{"formula": "fluorite-type PtIn2", "xc": "MS2", "volume [Å³/atom]": 21.4, "measured": "volume 21.48 Å³/atom (diffraction)"}
{"formula": "SnGe2Te3", "sg": "P4/mmm, No. 123", "case": "at 4 GPa", "xc": "DFT (r2SCAN)", "volume [Å³/atom]": 26.7}
{"formula": "Au8S", "sg": "Immm, No. 71", "case": "started as Imm2", "xc": "PET-OMAD-S (machine-learned potential)", "volume [Å³/atom]": 18.2}
{"formula": "ordered Sn0.5Ge0.5O2", "sg": "Cmmm, No. 65", "xc": "DFT-PBE", "shear modulus (Hill average) [GPa]": 85.98, "Young's modulus (Hill average) [GPa]": 220.9}
{"formula": "MgCdPI", "sg": "P3m1, No. 156", "case": "-1% biaxial strain in the (0001) plane", "xc": "PBE+D3(BJ)", "strain normal to the (0001) plane [%]": 0.533}
{"formula": "Sn3S2Se", "sg": "P-3m1, No. 164", "xc": "DFT (r2SCAN)", "energy of formation [eV/atom]": -0.41}
{"formula": "fluorite-type cobalt disilicide", "sg": "Fm-3m, No. 225", "case": "-3% biaxial strain in the (001) plane, other dimensions held", "xc": "SevenNet-0 (machine-learned potential)", "energy relative to the unstrained cell [meV/atom]": 24.92, "mean in-plane stress, positive in tension [GPa]": -11.55}
{"formula": "HfSnO4", "sg": "R-3m, No. 166", "xc": "DFT-PBEsol", "mean electron mass [m_e]": 0.35}
{"formula": "ordered ZrCoAs0.5Sb0.5", "sg": "R3m, No. 160", "xc": "GW (G0W0@PBEsol)", "computed band gap [eV]": 1.30}
{"formula": "MnPdNi6", "sg": "P4/mmm, No. 123", "xc": "DFT (r2SCAN)", "volume [Å³/atom]": 11.5}
{"formula": "CoPd", "sg": "P-6m2, No. 187", "xc": "DFT-PBE", "density of states within about 0.2 eV of the Fermi level [states/eV per atom]": 0.984, "mean Fermi velocity [10⁵ m/s]": 3.455, "spin polarisation near the Fermi level [%]": -74.10, "largest spin moment on one atom [μB]": 1.898, "measured": "CoPd (alloy, Fm-3m): ordered moment 2 μB (for Co, neutron diffuse scattering)"}
{"formula": "cubic strontium titanium trioxide", "sg": "Pm-3m, No. 221", "case": "+4.5% biaxial strain in the (001) plane, other dimensions held", "xc": "DFT-PBEsol", "lowest optical phonon at the zone centre (negative if imaginary) [cm⁻¹]": -279.2, "mean electronic relative permittivity": 6.549, "measured": "unstrained SrTiO3 (cubic perovskite, Pm-3m): electronic permittivity 5.1 (single crystal, ellipsometry)"}
{"formula": "Mn3Ni2AgP3", "sg": "Amm2, No. 38", "case": "-1.6% biaxial strain in the (001) plane", "xc": "RPBE", "net moment [μB/atom]": 0.69}
{"formula": "B2 MgAg", "sg": "Pm-3m, No. 221", "case": "at 12 GPa", "xc": "PBE+D3(BJ)", "volume [Å³/atom]": 15.5, "measured": "MgAg (Pm-3m) at ambient pressure: volume 18.16 Å³/atom (diffraction)"}
{"formula": "Au3Sb4Sn2", "sg": "P-3m1", "xc": "PET-OMat-S (machine-learned potential)", "energy of formation [eV/atom]": -0.02}
{"formula": "Ti2Sn3S10", "sg": "C2/m, No. 12", "case": "+0.75% uniaxial strain along [010]", "xc": "PBE+D3(BJ)", "energy relative to the unstrained cell [meV/atom]": 0.425, "uniaxial stress, positive in tension [GPa]": 0.932}
{"formula": "omega-titanium", "case": "at 2 GPa", "xc": "DFT (r2SCAN)", "density of states within about 0.2 eV of the Fermi level [states/eV per atom]": 0.795, "mean Fermi velocity [10⁵ m/s]": 2.303}
{"formula": "klockmannite cupric selenide", "case": "-1.2% biaxial strain in the (0001) plane", "xc": "DFT (LDA)", "volume [Å³/atom]": 18.5, "measured": "unstrained CuSe (P63/mmc): volume 19.31 Å³/atom (diffraction)"}
{"formula": "ScAlN2", "sg": "P4/mmm", "xc": "DFT-PBE", "bulk modulus [GPa]": 214}
{"formula": "LaPd2Ge2", "sg": "I4/mmm, No. 139", "case": "at 2 GPa", "xc": "DFT-PBE", "lowest optical phonon at the zone centre (negative if imaginary) [cm⁻¹]": 50.63}
{"formula": "ordered TiSi0.75Ge0.25", "sg": "P2/m, No. 10", "xc": "PET-OMAD-S (machine-learned potential)", "energy of formation [eV/atom]": -0.60}
{"formula": "YZnIn", "sg": "Imma", "case": "-1.5% uniaxial strain along [010]", "xc": "DFT-PBEsol", "density of states within about 0.2 eV of the Fermi level [states/eV per atom]": 0.838}
{"formula": "cadmium indium selenide", "sg": "I-42m, No. 121", "xc": "PBE+D3(BJ)", "volume [Å³/atom]": 28.5}
{"formula": "EuNi2Si", "sg": "Pnma, No. 62", "xc": "PBE+U", "lattice constant a [Å]": 7.278, "lattice constant b [Å]": 6.267, "lattice constant c [Å]": 5.779}
{"formula": "CoNi2B3", "sg": "Amm2", "xc": "DFT (r2SCAN)", "density of states within about 0.4 eV of the Fermi level [states/eV per atom]": 0.365}
{"formula": "AuNi2", "sg": "I4/mmm", "case": "spins alternating (110) planes", "xc": "LAK", "remark": "doubtful: it includes the strain energy of another functional's geometry", "energy relative to the ferromagnetic start [meV per Ni atom]": 92.87}
{"formula": "Ge5S7Se3", "sg": "P3m1", "xc": "SevenNet-l3i5 (machine-learned potential)", "remark": "doubtful: it includes the strain energy of another functional's geometry", "energy of formation [eV/atom]": -0.16}
{"formula": "ordered NbAs0.25P0.75", "sg": "C2, No. 5", "case": "+1.6% biaxial strain in the (001) plane", "xc": "DFT-PBEsol", "density of states within about 0.2 eV of the Fermi level [states/eV per atom]": 0.133, "energy relative to the unstrained cell [meV/atom]": 10.51, "mean in-plane stress, positive in tension [GPa]": 6.630}
{"formula": "ordered KTa0.5Nb0.5O3", "sg": "P4/mmm, No. 123", "case": "-1.2% uniaxial strain along [001]", "xc": "DFT-PBE", "computed band gap [eV]": 1.59, "measured": "unstrained KTa0.5Nb0.5O3 (alloy): band gap 3.6 eV"}
{"formula": "AgAuNi2O4", "sg": "P63/mmc", "xc": "PBE+U", "energy of formation [eV/atom]": -0.84}
{"formula": "AgSbSeTe", "sg": "P3m1, No. 156", "case": "-2% biaxial strain in the (0001) plane", "xc": "DFT-PBE", "volume [Å³/atom]": 26.4}
{"formula": "K4CdP2", "sg": "R-3m, No. 166", "xc": "DFT (r2SCAN)", "lowest optical phonon at the zone centre (negative if imaginary) [cm⁻¹]": 52.24}